Simulation summary

r²SCAN+rVV10 run on NdOSe (Cmce) finished: cell volume per atom = 19.7 Å^3/atom
DFT (r2SCAN) run on Mn2 Pd3 (I4/mmm, No. 139) finished: bulk modulus K = 148 GPa
DFT (r2SCAN) run on sulvanite-type Cu3TaS4 (P-43m) finished: calculated Kane parameter Ep for the transition across the lowest direct bandgap = 0.00 eV
the bands' velocities (r²SCAN, with PBEsol's spin-orbit correction) run on Cs1 Pd2 Sb1 (Pmmn, No. 59) finished: plasma frequency ωp (r²SCAN, with any spin-orbit correction) = 3.62 eV
DFT (PBEsol) run on Bi1 Ga1 O6 Te1 (P312, No. 149) finished: calculated Eg = 2.22 eV; vs measured: band gap = 3.49 eV (298 K, UV-vis diffuse reflectance)
DFT (r2SCAN) run on Ge1 La1 Pt1 (I4₁md, No. 109) finished: cell volume per atom = 23.1 Å^3/atom
DFT (r2SCAN) run on Hf1 Si1 Te3 (Pnma, No. 62) finished: electron-phonon coupling strength calculated with r2SCAN for 0.05 added electrons per atom = 0.57, r2SCAN logarithmically averaged phonon energy ħω_log with 0.05 added electrons per atom = 7.1 meV, Tc (anisotropic, r2SCAN, 0.05 e⁻/atom doping) = 1.6 K, SC transition temperature (r2SCAN, electron-doped, 0.05 e⁻/atom) = 1.4 K
phonons alone in PBEsol, with the spins held in order, at 300 K run on Zn2 Zr1 (P6₃/mmc, No. 194) finished: phonon-limited electron mean free path at 300 K = 3.0 nm, phonon contribution to the electrical resistivity at 300 K = 65.67 μΩ-cm
DFT (r2SCAN) run on Ta3Al2C (P4132), (110) surface finished: vacuum work function = 4.23 eV
r²SCAN+rVV10 run on KSc(SO4)2 (C2/m) finished: magnetic moment per atom = 0.00 Bohr magnetons per atom
DFT (r2SCAN) run on Cu2 Ni3 Se8 (R3̄m, No. 166) finished: calculated Eg = 0.00 eV
DFT (r2SCAN) run on ZnTiF₆ (zinc hexafluorotitanate) (R3̄, No. 148) finished: cell volume per atom = 12.9 Å^3/atom
DFT (PBEsol) run on Ti2InC (P63/mmc) finished: intrinsic resistivity at 300 K = 11.3 μΩ-cm; vs measured: resistivity = 20 μΩ cm (polycrystal, 295 K)
hybrid DFT (HSE06) run on Ga3 Ge2 O14 Sr3 Ta1 (P321, No. 150) finished: magnetic moment per atom = 0.00 Bohr magnetons per atom
DFT (r2SCAN) run on In8 Ni1 Y2(001) surface (P4/mmm, No. 123), treated as non-magnetic finished: surface energy σ = 0.92 J/m²
DFT (r2SCAN) run on ordered Mg₂Ge₀.₅Si₀.₅ (R3̄m, No. 166) finished: magnetic moment per atom = 0.00 Bohr magnetons per atom
DFT (r2SCAN) run on CaLa4N4 (I4/m) finished: density = 5.91 g/cm^3, E_compound − E_competing phases = 33 meV/atom, E_coh per atom = 5.43 eV per atom, density of states at the Fermi energy = 0.26 per eV per atom
DFT (r2SCAN) run on Ca2 Pd3 Sb4 (I4/mmm, No. 139) finished: ΔEf = -0.77 eV per atom
r²SCAN+rVV10 run on Bi1 In2 Te3 (Immm, No. 71) finished: imaginary part of the interband dielectric function averaged over 800–2500 nm = 38.2, ⟨σ_abs⟩/V over the 700–1350 nm band for a small sphere in H₂O = 4.2 μm² per μm³, ⟨σ_abs⟩/V over the 400–700 nm band for a small sphere in H₂O = 11.8 μm² per μm³
DFT (r2SCAN) run on K1 Nb2 S4 (Imm2, No. 44) finished: bulk modulus K = 53 GPa
hybrid DFT (HSE06) run on Na2HgGeTe4 (I-42m) finished: magnetic moment per atom = 0.00 Bohr magnetons per atom
r²SCAN with the gap of HSE06, with independent particles run on Sr₃TeO₆ (strontium orthotellurate) (P2₁/c, No. 14) finished: extinction coefficient κ of the film at a wavelength of 365 nm = 0.00, Re(ñ) of the film at 365 nm = 1.88
HSE06+D3 run on defect chalcopyrite CdIn2Se4 (I-4) finished: calculated Eg = 1.88 eV; vs measured: band gap = 1.3 eV (β, indirect, absorption edge)
hybrid DFT (HSE06) run on Sr2La2O5 (Cmcm) finished: calculated Eg = 4.53 eV
r²SCAN+rVV10 run on Ag1 Al1 Cd1 Te3 (C222₁, No. 20) finished: bulk modulus K = 47 GPa
DFT (r2SCAN) run on In2 Sn1 Ti5 (I4/mmm, No. 139) finished: maximum local moment m_max = 0.63 μ_B, μ0M = 0.00 T, absolute spin polarisation at the Fermi level = 0.00 %
r²SCAN+U run on olivine-type CaMnSiO₄ finished: density = 3.47 g/cm^3, E_compound − E_competing phases = -19 meV/atom; vs measured: density = 3.488 g/cm³ (glaucochroite, X-ray density from cell)
DFT (r2SCAN) run on alpha-AgGaO2 (R-3m) finished: largest principal value of the r2SCAN BTE lattice thermal conductivity tensor at 300 K = 29.02 W m-1 K-1, fraction of bulk lattice thermal conductivity retained at a grain size of 50 nm at 300 K (r2SCAN) = 52 %
r²SCAN+rVV10 run on HfAs₂ (hafnium diarsenide) (Pnma, No. 62), (101) surface plane finished: vacuum work function = 4.19 eV
Boltzmann equation in r²SCAN, with Sn's mass set to 47.9 run on ilmenite-type manganese metastannate, temperature: 300, mass of: Sn, mass: 47.9 (remark: without scattering by spins) finished: b-direction κph at 300 K from the Peierls–Boltzmann equation at the r²SCAN level, with one element assigned a different atomic mass = 8.69 W m-1 K-1, κL along c at 300 K (r2SCAN BTE, mass of one atomic species changed) = 6.17 W m-1 K-1
DFT (r2SCAN) run on RbY(SeO3)2 (Pnma) finished: κph,a (300 K, r2SCAN BTE) = 0.70 W m-1 K-1, b-axis κl at T = 300 K obtained by solving the BTE with the r²SCAN functional = 1.78 W m-1 K-1, lattice thermal conductivity along [001] at 300 K obtained by solving the BTE with r2SCAN force constants = 0.94 W m-1 K-1, κ-weighted median phonon MFP (r2SCAN, BTE, 300 K) = 12.5 nm, isotope-pure κph at T = 300 K, averaged over directions (BTE, r2SCAN) = 1.15 W m-1 K-1, four-phonon scattering fraction for heat-carrying modes at 300 K from the Boltzmann transport equation with r2SCAN = 28.0 %
DFT (r2SCAN) run on MnCoGe (P63mc), (0001) surface finished: surface energy σ = 1.32 J/m²